DFT results

## gamma'-MoC (P6<sub>3</sub>/mmc), at 8 GPa
r²SCAN results
lattice constant a: 2.889 Å
lattice constant c: 11.28 Å
density: 8.793 g/cm³
mean distance to the nearest neighbour: 2.178 Å
shortest distance from C to its first shell of neighbours: 2.171 Å
longest distance from C to its first shell of neighbours: 2.198 Å
experiment: MoC (γ', TiP type, P63/mmc) at ambient pressure: a = 2.932, c = 10.97 Å (probably stabilised by oxygen or other impurities); MoC (γ, hexagonal, P-6m2) at ambient pressure: density 8.65 g/cm³

## Nowotny–Juza ZnLiN, ε_[111] = +1%, uniaxial
GGA-PBEsol results
lattice constant a: 4.868 Å
density: 4.972 g/cm³
mean distance to the nearest neighbour: 2.102 Å
shortest distance from Zn to its first shell of neighbours: 2.103 Å
longest distance from Zn to its first shell of neighbours: 2.123 Å
mean transverse strain: -0.241 %
experiment: unstrained ZnLiN (F-43m): a = 4.9 Å; unstrained ZnLiN (antifluorite type, F-43m): density 4.61 g/cm³

## Heusler AlNi<sub>2</sub>Ta
r²SCAN results
lattice constant a: 5.935 Å
density: 10.34 g/cm³
mean distance to the nearest neighbour: 2.570 Å
shortest distance from Al to its first shell of neighbours: 2.570 Å
longest distance from Al to its first shell of neighbours: 2.570 Å
experiment: a = 5.96 Å

## ZnRa<sub>2</sub>TeO<sub>6</sub> (Fm-3m)
r²SCAN results
lattice constant a: 8.279 Å
density: 8.673 g/cm³
mean distance to the nearest neighbour: 2.173 Å

## SnMgNa<sub>2</sub>Se<sub>4</sub> (I-4)
r²SCAN results
lattice constant a: 6.801 Å
lattice constant c: 10.18 Å
density: 3.560 g/cm³
mean distance to the nearest neighbour: 2.634 Å

## SnGe<sub>3</sub>S<sub>2</sub>Se<sub>2</sub> (R3m), -0.5% biaxial strain parallel to (0001)
GGA-PBEsol results
lattice constant a: 3.884 Å
lattice constant c: 39.66 Å
density: 5.370 g/cm³
mean distance to the nearest neighbour: 2.656 Å
shortest distance from Se to its first shell of neighbours: 2.661 Å
longest distance from Se to its first shell of neighbours: 2.922 Å

## rock-salt HfC
r²SCAN results
lattice constant a: 4.640 Å
density: 12.66 g/cm³
mean distance to the nearest neighbour: 2.320 Å
shortest distance from C to its first shell of neighbours: 2.320 Å
longest distance from C to its first shell of neighbours: 2.320 Å
experiment: a = 4.648 Å (B1), density 12.6 g/cm³ (NaCl type)

## Sn<sub>2</sub>CaSrTe<sub>4</sub> (P2/m)
r²SCAN results
lattice constant a: 7.931 Å
lattice constant b: 4.577 Å
lattice constant c: 7.989 Å
density: 5.312 g/cm³
mean distance to the nearest neighbour: 3.219 Å
β of the conventional cell: 109.3 °

## HfAuZn2 (F-43m)
r²SCAN results
lattice constant a: 6.431 Å
density: 12.64 g/cm³
mean distance to the nearest neighbour: 2.785 Å

## fluorite-type CoSi<sub>2</sub> (Fm-3m), +1% biaxial strain parallel to (111)
r²SCAN results
lattice constant a: 5.338 Å
density: 5.027 g/cm³
mean distance to the nearest neighbour: 2.300 Å
shortest distance from Co to its first shell of neighbours: 2.300 Å
longest distance from Co to its first shell of neighbours: 2.315 Å
strain normal to the (111) plane: -0.690 %
experiment: unstrained CoSi2 (cubic, Fm-3m): density 4.954 g/cm³; unstrained CoSi2 (fluorite, Fm-3m): a = 5.36 Å (298 K)

## Sn<sub>2</sub>SiS<sub>2</sub>Se<sub>4</sub> (P3m1), at 3 GPa
HSE06+D3 results
lattice constant a: 3.593 Å
lattice constant c: 17.41 Å
density: 5.505 g/cm³
mean distance to the nearest neighbour: 2.544 Å
shortest distance from S to its first shell of neighbours: 2.404 Å
longest distance from S to its first shell of neighbours: 2.542 Å

## Ga<sub>4</sub>Au<sub>2</sub>YCa (Amm2)
r²SCAN results
lattice constant a: 6.641 Å
lattice constant b: 4.494 Å
lattice constant c: 10.29 Å
density: 8.670 g/cm³
mean distance to the nearest neighbour: 2.736 Å

## SnIn<sub>2</sub>Rh<sub>2</sub> (P-3m1)
r²SCAN results
lattice constant a: 4.459 Å
lattice constant c: 5.551 Å
density: 9.628 g/cm³
mean distance to the nearest neighbour: 2.718 Å
shortest distance from Rh to its first shell of neighbours: 2.695 Å
longest distance from Rh to its first shell of neighbours: 3.030 Å

## TaSi<sub>2</sub>C<sub>3</sub> (P3m1), ε_[0001] = -1%, uniaxial
r²SCAN results
lattice constant a: 3.170 Å
lattice constant c: 7.970 Å
density: 6.541 g/cm³
mean distance to the nearest neighbour: 1.926 Å
shortest distance from C to its first shell of neighbours: 1.892 Å
longest distance from C to its first shell of neighbours: 2.146 Å

## FeCuBaYO<sub>5</sub> (P4mm), ε_[001] = -1%, uniaxial
r²SCAN results
remark: not the ground state
lattice constant a: 3.872 Å
lattice constant c: 7.674 Å
density: 6.144 g/cm³
mean distance to the nearest neighbour: 2.070 Å
shortest distance from O to its first shell of neighbours: 1.831 Å
longest distance from O to its first shell of neighbours: 1.994 Å
experiment: unstrained FeCuBaYO5 (P4mm): a = 3.871, c = 7.663 Å (powder XRD)

## Zn<sub>6</sub>S<sub>5</sub>Te (Cm)
HSE06 results
lattice constant a: 20.37 Å
lattice constant b: 3.925 Å
lattice constant c: 6.792 Å
density: 4.409 g/cm³
mean distance to the nearest neighbour: 2.368 Å
β of the conventional cell: 109.4 °

## tetragonal MnNa2S4Sn (I-4, No. 82), +2% biaxial strain in the (001) plane
HSE06 results
lattice constant a: 6.502 Å
lattice constant c: 9.798 Å
density: 2.789 g/cm³
mean distance to the nearest neighbour: 2.509 Å
shortest distance from Sn to its first shell of neighbours: 2.399 Å
longest distance from Sn to its first shell of neighbours: 2.399 Å

## γ-H<sub>4</sub>NI
HSE06+D3 results
lattice constant a: 6.124 Å
lattice constant c: 4.414 Å
density: 2.908 g/cm³
mean distance to the nearest neighbour: 1.293 Å
mean distance from I to its 4 nearest neighbours: 2.602 Å
experiment: a = 4.315 Å (tetragonal CsCl type, below -42 C); H4NI (NaCl structure, Fm-3m): density 2.514 g/cm³

## InGaB2N4 (I-42m)
r²SCAN results
lattice constant a: 4.088 Å
lattice constant c: 8.834 Å
density: 5.899 g/cm³
mean distance to the nearest neighbour: 1.750 Å
shortest distance from In to its first shell of neighbours: 2.066 Å
longest distance from In to its first shell of neighbours: 2.066 Å

## ZnCdSSe (Cm), +0.5% biaxial strain in the (001) plane
r²SCAN results
lattice constant a: 15.20 Å
lattice constant b: 4.069 Å
lattice constant c: 7.069 Å
density: 4.974 g/cm³
mean distance to the nearest neighbour: 2.427 Å
shortest distance from S to its first shell of neighbours: 2.320 Å

## Al7As5Sb2 (R3m), at 6 GPa
HSE06 results
lattice constant a: 4.014 Å
lattice constant c: 68.97 Å
density: 4.177 g/cm³
mean distance to the nearest neighbour: 2.436 Å
shortest distance from Al to its first shell of neighbours: 2.403 Å
longest distance from Al to its first shell of neighbours: 2.587 Å

## CN (Pnnm)
r²SCAN results
lattice constant a: 3.933 Å
lattice constant b: 5.292 Å
lattice constant c: 2.363 Å
density: 3.513 g/cm³
mean distance to the nearest neighbour: 1.426 Å
mean distance from C to its 4 nearest neighbours: 1.481 Å
experiment: a = 3.935 Å (single crystal, synchrotron single-crystal XRD, on the paper's own axes)

## Sb4Se4BrCl3 (P3m1), -3.6% uniaxial strain along [1-100]
r2SCAN+D3(BJ) results
lattice constant a: 7.816 Å
lattice constant c: 6.292 Å
density: 4.804 g/cm³

## Al<sub>2</sub>Ga<sub>2</sub>BAs<sub>5</sub> (R3m)
r²SCAN results
lattice constant a: 3.900 Å
lattice constant c: 47.96 Å
density: 4.565 g/cm³
mean distance to the nearest neighbour: 2.336 Å
shortest distance from As to its first shell of neighbours: 2.064 Å
longest distance from As to its first shell of neighbours: 2.468 Å